Within AM05, zinc-blende mercury(II) selenide is found to have a volume per atom of 29.3 Å3/atom. Experiment gives HgSe (F-43m) a volume of 28.07 Å³/atom (diffraction).

Within GGA-PBEsol, Ga3P2As in C222 is found to have an enthalpy of formation of -0.37 eV per atom.

HfAsN in P4/nmm was studied in HSE, where its lowest q = 0 optical phonon frequency ν_opt (minus sign if imaginary) equals -270.3 cm⁻¹.

YMg2N in R-3m was studied in HSE12+SOC, where its calculated band gap equals 0.00 eV.

Within LDA, CuAgF6 in P312 is found to have a volume per atom of 11.5 Å3/atom.

Within r²SCAN, Ga2ZnSTe3 in P1 (remark: doubtful) is found to have a harmonic mean of the directional hole effective masses of 0.324 m_e.

BaMgLa2O5 in Immm was studied in TPSSh, where its calculated minimum vertical band gap equals 3.779 eV.

Within PET-OMat-S (machine-learned potential), Nb2TaSiC4 in P3m1 is found to have a volume per atom of 13.4 Å3/atom.

W2Se3Te in P3m1 (+3% equibiaxial strain in (0001)) was studied in GW (G0W0@PBEsol), where its calculated band gap equals 0.75 eV.

Within HSE, AgNaS in P4/nmm is found to have a volumetric mass density of 4.512 g/cm^3, a ⟨d_NN⟩ of 2.740 Å, a unit cell dimension a of 4.138 Å, a c lattice constant of 7.002 Å and a mean distance between the silver site and the 4 closest atoms of 2.699 Å.

GaAlY6N2 in Fm-3m was studied in vdW-DF-cx, where its volume per atom equals 21.2 Å3/atom.

mercury oxide (HgO) in P3221 (uniaxial [0001] strain of +2.4%) was studied in B3PW91, where its calculated band gap equals 3.04 eV. In the lab, unstrained HgO (Pnma) shows a band gap of 1.9 eV (powder).

Within r²SCAN-L, HgCd5O6 in C2/m (remark: doubtful) is found to have a density of states within about 0.4 eV of the Fermi energy of 0.282 states/eV per atom.

K2RbSc3Se6 in Cm was studied in r²SCAN, where its calculated minimum vertical band gap equals 2.383 eV.

Within GAM, Zr2Ti3WC6 in P4/mmm is found to have an enthalpy of formation of -0.04 eV per atom.

Li2H6PtO6 in P-3 (-0.75% biaxial strain in the (0001) plane) was studied in GLLB-SC, where its calculated band gap equals 4.39 eV.

CuLaMgP2 in P3m1 (-2.4% biaxial (11-20) strain at constant perpendicular cell length) was studied in HSE, where its calculated band gap equals 1.06 eV.

Within rMS-RPBEl, Sc2S in P63/mmc is found to have a volume per atom of 21.5 Å3/atom.

Within r²SCAN, Zn4ScCa in F-43m is found to have an enthalpy of formation of -0.30 eV per atom.

HfMoCu in P4/nmm was studied in GGA-PBEsol, where its lowest q = 0 optical phonon frequency ν_opt (minus sign if imaginary) equals 74.44 cm⁻¹.

Within GGA-PBEsol, Ag7Pd in Fm-3m is found to have an isotropic Poisson ratio (VRH) of 0.354, a longitudinal wave speed c_L in a polycrystal of 4.108 km/s, a shear sound speed (polycrystalline) of 1.952 km/s and a Debye temperature derived from elastic moduli of 257.8 K.

Within GGA-PBEsol, Ti4CdC2P in P-6m2 is found to have a calculated band gap of 0.00 eV.

Within r²SCAN+D3(BJ)-ATM, TiPd2Cd in P4/mmm is found to have an enthalpy of formation of -0.54 eV per atom.

Within r²SCAN, KNa2Hg3SbP in R3m is found to have a lowest q = 0 optical phonon frequency ν_opt (minus sign if imaginary) of -48.63 cm⁻¹.